Calculated properties

At the DFT (r2SCAN) level, BiCuCl4 (R-3m, No. 166) shows an enthalpy of formation of -0.7 eV atom⁻¹.
At the RPBE level, thenardite (Na2SO4) (Fddd) (+4.5% biaxial strain in the (001) plane, other dimensions held) shows a calculated bandgap of 5.0 eV.
According to GW (G0W0@PBE), wurtzite boron nitride (+0.8% biaxial strain in the (11-20) plane) has a calculated bandgap of 6.7 eV. Experimentally, unstrained BN (phase not stated) has a band gap of 6.4 eV (300 K, indirect).
At the DFT-PBEsol level, hexagonal rubidium antimonide (P63/mmc, No. 194) shows a cell volume per atom of 48 Å³ per atom.
According to HSE06@PBE, InGaPAs (P3m1) (+0.75% uniaxial strain along [0001]) has a calculated bandgap of 1.0 eV.
At the DFT-PBEsol level, a sheet of Mn2P2S3Te3 (+2% biaxial strain in its plane) shows a mean distance to the closest neighbouring atom of 2.321 Å, a geometric thickness (center to center of the outermost atoms) of 3.202 Å, a d_min(Mn–first shell) of 2.539 Å and a longest Mn bond length in the first coordination shell of 2.805 Å.
According to PET-OMat-S (machine-learned potential), HfZr2N3 (P-3m1) (+1% uniaxial strain along [11-20]) has a cell volume per atom of 12 Å³ per atom.
At the r²SCAN+D4 level, an ultrathin sheet of gallium nitride (GaN) shows an EA of 2.8 eV.
According to DFT-PBE, silica (SiO2) (Imma, No. 74) (-0.8% biaxial strain in the (100) plane) has a cell volume per atom of 19 Å³ per atom. When unstrained SiO2 (P3221) is measured, the volume is 12.55 Å³/atom (diffraction).
According to DFT-PBE, GaAl5N5P (P3m1) has an enthalpy of formation of -1.0 eV atom⁻¹.
At the DFT-PBEsol level, ordered GaP0.25As0.5Sb0.25 (Pm, No. 6) shows a lattice parameter a of 7.009 Å, a unit cell dimension b of 4.043 Å, a c-axis lattice parameter of 7.016 Å, a calculated density of 5.151 g/cc, a mean distance to the closest neighbouring atom of 2.434 Å and a lattice angle β of the conventional cell of 109.5 deg.
According to PBE+D3(BJ), ordered In0.75Ga0.25Te0.5Se0.5 (P3m1, No. 156) (+1% uniaxial strain along [1-100]) has an E_strained − E_unstrained of 0.422 meV per atom and a longitudinal stress in uniaxial tension (+) or compression (−) of 0.541 GPa.
At the GFN1-xTB (tight binding) level, rock-salt SiC (Fm-3m) (+2.4% uniaxial strain along [111]) (remark: without LO-TO splitting) shows a highest Γ-point phonon frequency of 275 cm-1. Experimentally, unstrained SiC (3-layer polytype, F-43m) has a highest zone-centre phonon of 795 cm⁻¹ (Raman).
According to DFT (r2SCAN), Sb2S2Te (I4/mmm) (on the lattice of In2S2Te) has a calculated bandgap of 0.0 eV.
At the PW91 level, rock-salt indium antimonide (remark: doubtful: the k-mesh, or the interpolation on it, may be too coarse) shows a DOS near E_F (about ±0.2 eV) of 0.627 states/eV per atom and a mean carrier speed at the Fermi energy of 9.963 10⁵ m/s.
According to PET-OMAD-S+D3(BJ) (machine-learned potential), WSSe (P-3m1) has an elastic constant C44 of 22.43 GPa and an isotropic Poisson ratio (VRH) of 0.253.
According to WC, germanium monosulfide (GeS) (P63mc, No. 186) (remark: doubtful: it includes the strain energy of another functional's geometry) has an enthalpy of formation of -0.1 eV atom⁻¹. Measurements on GeS (Pnma) find a formation enthalpy of -69 kJ/mol (298 K).
According to DFT-PBE, CuCoSi2 (Pmn21, No. 31) (-1.5% biaxial strain in the (100) plane) (remark: doubtful) has a direction-averaged in-plane stress σ_ip (positive for tension) of -2.103 GPa.
According to PET-OMat-S (machine-learned potential), ordered Hf0.8Ti0.2B (Immm, No. 71) has a min. optical phonon freq. at Γ (imag. as negative) of 78.51 cm-1.
According to DFT (r2SCAN), RbScTi2O6 (I-42m) (at 10 GPa) has a cell volume per atom of 11 Å³ per atom.
According to DFT (r2SCAN), V3NaK2F12 (R-3m, No. 166) has a total magnetic moment per atom of 0.3 μB/atom.
According to DFT (LDA), ScAlO3 (C2/m) (remark: doubtful) has a directional harmonic mean hole mass ⟨1/m_h*⟩⁻¹ of 2.123 mₑ.
At the DFT-PBEsol level, VNbC2 (P-6m2) shows an enthalpy of formation of -0.5 eV atom⁻¹.
According to LAK, cubic calcium titanate (Pm-3m, No. 221) (at 6 GPa) has an electron effective mass m* of 0.61 mₑ.
At the DFT-PBE level, ordered Ta0.5Nb0.5C (R-3m, No. 166) (+1.2% biaxial strain in the (0001) plane) shows a cell volume per atom of 11 Å³ per atom.
At the DFT-PBE level, Ni4B3 (C2/c, No. 15) (+1% biaxial strain in the (001) plane) shows a DOS near E_F (about ±0.4 eV) of 0.424 states/eV per atom, an E_strained − E_unstrained of 2.338 meV per atom and a direction-averaged in-plane stress σ_ip (positive for tension) of 3.951 GPa.
According to MACE-MPA-0 (machine-learned potential), CdBe5O6 (Cm, No. 8) has an incompressibility of 116 GPa.
According to PBE+SOC, magnesium telluride (MgTe) (Fm-3m, No. 225) has an isotropic Poisson ratio (VRH) of 0.229, a longitudinal wave speed c_L in a polycrystal of 4.285 km s⁻¹, a shear sound speed (polycrystalline) of 2.542 km s⁻¹ and a Debye characteristic temperature from elastic data of 280.5 K.
According to LAK, rock-salt PbTe (Fm-3m) has a cell volume per atom of 37 Å³ per atom. As measured, PbTe (Fm-3m) has a volume of 33.73 Å³/atom (diffraction).
At the TPSS level, NiPt (R-3m, No. 166) shows a total magnetic moment per atom of 0.5 μB/atom. Measurements on NiPt (disordered, Fm-3m) find a saturation moment per atom of 0.25 μB (disordered, vibrating sample magnetometer).
According to DFT-PBE, ordered PbSi0.5Ge1.5 (P3m1, No. 156) (+1% biaxial strain in the (0001) plane) (remark: doubtful) has an E_strained − E_unstrained of 1.497 meV per atom.
According to vdW-DF, WVS2Se2 (P-6m2, No. 187) has a total magnetic moment per atom of 0.1 μB/atom.